Relaxed structures from a DFT study of interstitial Co in As2Se3 (P21/c)

They can include metastable forms and reference structures, such as a clean host or a free molecule. Learned potentials proposed many of the starting structures, and made any amorphous part.

A periodic cell (As24CoSe36, net moment 1 μB), relaxed in DD-RSH-CAM with forces of up to 0.11 eV/Å left:
61
Lattice="0 9.9959 0 0.1042 0 12.0943 12.9675 0 0.0064" pbc="T T T"
As 12.531 6.856 0.117
As 3.822 6.745 0.191
Co 7.434 4.541 0.564
Se 8.528 8.599 1.245
Se 4.541 8.759 1.214
Se 0.135 8.883 1.201
Se 1.909 2.109 1.512
Se 6.18 2.179 1.465
Se 10.606 1.979 1.568
Se 10.98 5.958 1.766
Se 2.226 5.983 1.856
Se 6.012 5.581 2.18
As 10.286 8.008 2.787
As 1.729 8.108 2.833
As 5.979 7.822 2.922
As 0.54 3.12 3.25
As 9.157 3 3.254
As 4.812 3.098 3.29
Se 12.908 1.002 4.219
Se 4.282 0.919 4.254
Se 8.59 0.898 4.271
Se 9.039 6.985 4.583
Se 0.367 7.12 4.579
Se 4.441 7.137 4.698
Se 2.108 3.832 4.922
Se 6.475 3.766 4.886
Se 10.679 3.819 4.924
As 2.755 1.756 5.917
As 11.392 1.782 5.936
As 7.035 1.717 5.961
As 10.438 8.226 6.138
As 1.771 8.303 6.186
As 5.933 8.302 6.19
Se 6.619 6.238 7.157
Se 11.143 6.222 7.221
Se 2.355 6.26 7.27
Se 4.128 2.938 7.557
Se 8.408 2.94 7.582
Se 12.774 2.98 7.553
Se 8.883 9.051 7.795
Se 0.233 9.14 7.872
Se 4.517 9.106 7.979
As 8.262 6.945 8.747
As 3.925 6.997 8.943
As 12.672 7.048 8.894
As 2.704 1.942 9.25
As 7.063 1.94 9.328
As 11.414 1.946 9.268
Se 2.145 4.061 10.24
Se 10.796 4.033 10.285
Se 6.44 4.06 10.333
Se 6.948 7.889 10.53
Se 11.268 8.052 10.586
Se 2.562 7.997 10.668
Se 4.234 1.178 10.949
Se 8.629 1.115 10.954
Se 12.965 1.214 10.956
As 8.546 6.726 11.909
As 9.393 3.105 11.996
As 0.632 3.275 11.966
As 4.791 3.261 11.951

A periodic cell (As24CoSe36, net moment 3 μB), relaxed in DD-RSH-CAM with forces of up to 0.11 eV/Å left:
61
Lattice="0 9.9959 0 0.1042 0 12.0943 12.9675 0 0.0064" pbc="T T T"
As 12.54 6.907 0.081
As 3.814 6.75 0.194
Co 7.449 4.635 0.629
Se 4.541 8.75 1.239
Se 0.139 8.896 1.22
Se 8.429 8.529 1.269
Se 1.914 2.121 1.502
Se 6.177 2.212 1.473
Se 10.637 1.962 1.587
Se 10.922 5.973 1.674
Se 2.199 5.98 1.84
Se 5.924 5.559 2.254
As 10.245 8.008 2.748
As 1.728 8.096 2.841
As 5.957 7.811 2.966
As 0.561 3.136 3.249
As 9.186 2.998 3.263
As 4.787 3.073 3.326
Se 12.912 1.016 4.207
Se 4.285 0.874 4.268
Se 8.598 0.904 4.284
Se 9.052 6.981 4.586
Se 0.37 7.113 4.586
Se 4.374 7.16 4.732
Se 6.463 3.748 4.902
Se 2.129 3.826 4.931
Se 10.688 3.837 4.932
As 2.757 1.735 5.918
As 11.397 1.786 5.93
As 7.04 1.699 5.976
As 10.444 8.227 6.137
As 1.804 8.293 6.172
As 5.907 8.305 6.194
Se 6.602 6.247 7.152
Se 11.153 6.242 7.249
Se 2.36 6.26 7.288
Se 4.13 2.92 7.554
Se 8.407 2.94 7.592
Se 12.78 2.977 7.555
Se 8.866 9.092 7.75
Se 0.271 9.164 7.854
Se 4.502 9.122 7.989
As 8.237 6.997 8.75
As 12.721 7.085 8.886
As 3.948 7.003 8.951
As 2.706 1.932 9.247
As 7.066 1.913 9.325
As 11.429 1.917 9.26
Se 2.164 4.06 10.229
Se 6.46 4.042 10.341
Se 10.776 4.016 10.26
Se 6.89 7.86 10.521
Se 11.362 8.16 10.552
Se 2.578 8.012 10.672
Se 4.241 1.157 10.947
Se 8.603 1.044 10.957
Se 12.981 1.212 10.96
As 8.638 6.728 11.802
As 4.754 3.243 11.938
As 9.435 3.015 11.972
As 0.639 3.288 11.953

A periodic cell (As24CoSe36, charge -1, net moment 2 μB), relaxed in DD-RSH-CAM with forces of up to 0.12 eV/Å left:
61
Lattice="0 9.9959 0 0.1042 0 12.0943 12.9675 0 0.0064" pbc="T T T"
As 8.214 6.752 0.177
As 3.984 6.311 0.296
Co 1.676 7.52 0.465
Se 4.495 8.532 1.093
Se 8.862 8.801 1.188
Se 12.948 9.072 1.354
Se 1.941 2.012 1.533
Se 6.194 1.984 1.516
Se 10.531 2.058 1.518
Se 10.957 5.909 1.837
Se 2.429 5.628 1.899
Se 6.785 5.919 1.95
As 6.053 8.024 2.863
As 10.413 8.034 2.86
As 1.565 8.499 2.989
As 4.819 3.022 3.231
As 9.117 3.048 3.225
As 0.573 3.055 3.237
Se 4.241 0.925 4.237
Se 8.555 0.94 4.226
Se 12.867 0.996 4.296
Se 8.939 7.013 4.537
Se 0.318 7.067 4.498
Se 4.634 7.041 4.567
Se 2.118 3.806 4.92
Se 6.375 3.797 4.902
Se 10.647 3.87 4.885
As 2.728 1.746 5.948
As 7.028 1.748 5.924
As 11.334 1.847 5.947
As 1.625 8.248 6.152
As 6.013 8.191 6.217
As 10.334 8.177 6.169
Se 10.998 6.165 7.236
Se 6.588 6.17 7.317
Se 2.3 6.256 7.261
Se 4.103 2.926 7.575
Se 8.401 2.918 7.561
Se 12.738 2.991 7.57
Se 12.942 9.14 7.729
Se 4.489 9.118 7.849
Se 8.82 9.001 7.89
As 8.245 6.908 8.905
As 12.57 7.062 8.852
As 3.696 7.172 9.031
As 2.708 1.896 9.285
As 7.031 1.894 9.28
As 11.395 1.911 9.274
Se 2.177 4.016 10.289
Se 6.434 3.984 10.279
Se 10.75 3.999 10.258
Se 2.137 8.448 10.295
Se 11.158 7.936 10.622
Se 6.886 7.885 10.656
Se 8.603 1.152 10.948
Se 4.244 1.101 10.964
Se 12.935 1.19 10.96
As 0.68 3.228 12.016
As 4.915 3.154 11.976
As 9.241 3.206 11.97
As 12.405 6.426 12.039

A periodic cell (As24CoSe36, charge -2, net moment 1 μB), relaxed in DD-RSH-CAM:
61
Lattice="0 9.9959 0 0.1042 0 12.0943 12.9675 0 0.0064" pbc="T T T"
As 7.982 6.363 0.011
As 12.551 6.766 0.054
As 3.909 6.751 0.156
Se 0.225 8.787 1.132
Se 4.45 8.838 1.215
Se 9.075 9.07 1.16
Se 10.622 2.188 1.446
Se 6.224 1.875 1.484
Se 1.89 2.09 1.479
Se 6.409 5.525 1.534
Se 2.347 5.931 1.837
Se 10.992 5.997 1.759
Co 8.006 7.264 2.501
As 10.533 8.151 2.717
As 1.787 8.043 2.818
As 5.93 8.623 3.043
As 4.868 2.945 3.19
As 0.505 3.106 3.201
As 9.177 3.069 3.17
Se 8.603 0.95 4.17
Se 12.926 0.984 4.191
Se 4.213 0.916 4.312
Se 0.378 7.072 4.542
Se 4.671 7.153 4.518
Se 6.401 3.784 4.838
Se 10.711 3.828 4.858
Se 2.047 3.914 4.858
Se 8.507 6.701 4.908
As 7.098 1.751 5.874
As 11.372 1.775 5.874
As 2.684 1.88 5.929
As 10.057 8.108 6.048
As 6.015 8.14 6.25
As 1.774 8.232 6.164
Se 10.969 6.21 7.192
Se 2.363 6.215 7.264
Se 6.369 6.102 7.413
Se 8.463 2.908 7.517
Se 4.136 2.983 7.538
Se 12.727 2.97 7.51
Se 0.165 9.1 7.779
Se 8.709 8.972 7.906
Se 4.442 9.093 7.92
As 12.555 7.015 8.805
As 8.086 6.891 8.927
As 3.894 7.025 8.97
As 7.097 1.828 9.213
As 11.382 1.927 9.234
As 2.778 1.959 9.257
Se 6.55 3.939 10.225
Se 10.751 4.028 10.201
Se 2.192 4.061 10.257
Se 11.19 7.936 10.584
Se 6.821 7.903 10.695
Se 2.493 7.981 10.709
Se 8.657 1.099 10.881
Se 4.317 1.157 10.905
Se 12.961 1.217 10.906
As 9.235 3.205 11.901
As 0.64 3.27 11.928
As 5.049 3.186 11.966

A periodic cell (As24CoSe36, charge -3, net moment 2 μB), relaxed in DD-RSH-CAM with forces of up to 0.10 eV/Å left:
61
Lattice="0 9.9959 0 0.1042 0 12.0943 12.9675 0 0.0064" pbc="T T T"
As 3.886 6.956 0.07
As 8.163 6.653 0.159
Se 8.881 8.638 1.247
Se 4.531 8.931 1.207
Se 12.937 8.886 1.284
Se 2.071 2.173 1.448
Co 12.844 5.126 1.438
Se 10.542 1.974 1.489
Se 6.152 2.15 1.484
Se 6.514 5.924 1.829
Se 2.283 6.079 1.759
Se 10.386 5.386 1.991
As 6.06 8.045 2.837
As 10.315 7.566 2.894
As 1.566 8.128 2.86
As 0.489 3.167 3.036
As 4.774 3.124 3.237
As 9.264 3.014 3.279
Se 4.141 0.989 4.146
Se 8.587 0.837 4.293
Se 0.361 6.924 4.609
Se 4.633 7.117 4.56
Se 0.231 0.568 4.679
Se 8.79 6.96 4.691
Se 1.942 3.876 4.792
Se 10.955 3.595 4.861
Se 6.423 3.77 4.867
As 2.56 1.782 5.828
As 7.05 1.705 5.905
As 11.506 1.527 6
As 6.101 8.264 6.141
As 10.278 8.158 6.183
As 1.556 8.334 6.195
Se 10.901 6.115 7.225
Se 6.626 6.21 7.232
Se 2.377 6.278 7.286
Se 4.151 3.033 7.414
Se 8.454 2.885 7.524
Se 12.772 2.919 7.585
Se 4.583 9.157 7.788
Se 8.81 9.036 7.912
Se 12.964 8.987 7.919
As 4.008 7.063 8.838
As 8.238 6.934 8.901
As 12.453 6.874 8.96
As 2.785 2.103 9.136
As 11.431 1.927 9.33
As 7.037 1.973 9.262
Se 2.192 4.201 10.121
Se 10.773 4.021 10.298
Se 6.526 4.097 10.25
Se 2.705 8.16 10.543
Se 10.981 7.793 10.627
Se 6.906 7.943 10.655
Se 8.573 1.148 10.935
Se 4.302 1.294 10.854
Se 13.023 1.263 10.986
As 4.916 3.331 11.917
As 12.895 6.997 11.893
As 9.261 3.184 11.992
As 0.826 3.318 11.97

A periodic cell (As24CoSe36, charge -3, net moment 2 μB), relaxed in DD-RSH-CAM with forces of up to 0.13 eV/Å left:
61
Lattice="0 9.9959 0 0.1042 0 12.0943 12.9675 0 0.0064" pbc="T T T"
As 3.853 6.917 0.048
As 8.121 6.68 0.156
Se 4.492 8.912 1.203
Se 8.852 8.658 1.25
Se 12.965 8.911 1.342
Se 2.107 2.203 1.45
Se 10.573 1.998 1.484
Se 6.149 2.17 1.473
Co 12.782 5.151 1.521
Se 2.301 6.056 1.719
Se 6.492 5.945 1.831
Se 10.357 5.448 2.022
As 6.023 8.069 2.835
As 10.303 7.643 2.911
As 1.602 8.235 2.901
As 0.469 3.093 3.042
As 4.779 3.132 3.227
As 9.257 2.972 3.289
Se 4.137 1.004 4.141
Se 8.608 0.827 4.295
Se 0.39 6.933 4.586
Se 4.619 7.112 4.561
Se 0.201 0.5 4.704
Se 8.791 6.991 4.7
Se 1.907 3.875 4.786
Se 10.956 3.588 4.855
Se 6.441 3.773 4.855
As 2.54 1.776 5.818
As 7.045 1.715 5.901
As 11.511 1.543 6.03
As 6.094 8.262 6.126
As 10.307 8.153 6.2
As 1.552 8.307 6.21
Se 10.89 6.091 7.23
Se 6.635 6.217 7.227
Se 2.376 6.248 7.288
Se 4.157 3.001 7.393
Se 8.439 2.893 7.523
Se 12.77 2.928 7.604
Se 4.579 9.153 7.782
Se 8.823 9.044 7.912
Se 12.949 8.962 7.925
As 4.006 7.063 8.825
As 8.234 6.945 8.899
As 12.447 6.845 8.958
As 2.8 2.019 9.103
As 11.443 1.895 9.33
As 7.016 1.981 9.257
Se 2.241 4.181 10.108
Se 6.526 4.109 10.25
Se 10.795 3.993 10.308
Se 2.722 8.18 10.519
Se 6.886 7.961 10.637
Se 11.009 7.76 10.659
Se 4.308 1.293 10.833
Se 8.56 1.164 10.936
Se 13.032 1.222 10.965
As 0.897 3.322 11.906
As 4.901 3.351 11.909
As 12.966 7.008 11.899
As 9.262 3.191 11.988

A periodic cell (As24CoSe36, atomic moments summing to 1.1 μB), relaxed in r2SCAN+rVV10:
61
Lattice="0 9.9959 0 0.1042 0 12.0943 12.9675 0 0.0064" pbc="T T T"
As 8.124 6.7 0.119
As 12.404 6.808 0.08
As 0.227 3.533 0.198
As 3.996 6.712 0.152
Se 4.518 8.825 1.146
Se 8.791 8.763 1.135
Se 0.143 8.855 1.116
Se 10.489 1.919 1.507
Se 6.19 1.972 1.452
Se 1.815 2.188 1.534
Se 2.278 5.861 1.7
Se 10.963 5.868 1.821
Se 6.606 5.902 1.865
As 1.694 8.04 2.755
As 10.357 7.996 2.816
As 6.06 8.048 2.853
As 9.062 2.935 3.192
As 4.798 2.997 3.175
As 0.471 3.062 3.331
Se 8.509 0.828 4.22
Se 4.212 0.876 4.162
Se 12.852 0.917 4.282
Se 0.324 7.044 4.508
Se 4.605 7.042 4.541
Se 8.937 6.986 4.528
Se 6.387 3.761 4.837
Se 2.11 3.802 4.936
Se 10.576 3.772 4.887
As 2.775 1.736 5.939
As 6.989 1.712 5.921
As 11.306 1.756 5.966
As 10.328 8.212 6.146
As 1.715 8.307 6.111
As 5.979 8.246 6.195
Se 2.301 6.232 7.158
Se 6.644 6.154 7.177
Se 11.036 6.157 7.156
Se 4.248 2.914 7.467
Se 8.409 2.908 7.531
Se 12.715 3.037 7.511
Se 0.17 9.111 7.832
Se 8.816 9.018 7.879
Se 4.455 9.088 7.893
As 3.937 6.873 8.804
As 12.59 6.968 8.822
As 8.224 6.884 8.852
As 2.671 2.127 9.222
As 7.011 1.898 9.256
As 11.457 2.005 9.321
Se 2.595 4.437 9.94
Se 6.493 4.027 10.254
Se 10.695 4.078 10.289
Se 11.154 7.987 10.533
Se 6.828 7.902 10.587
Se 2.495 7.726 10.665
Se 8.599 1.106 10.905
Se 4.168 1.216 10.904
Se 0.227 1.538 10.921
Co 1.376 5.458 11.573
As 4.914 3.23 11.944
As 9.198 3.145 11.989
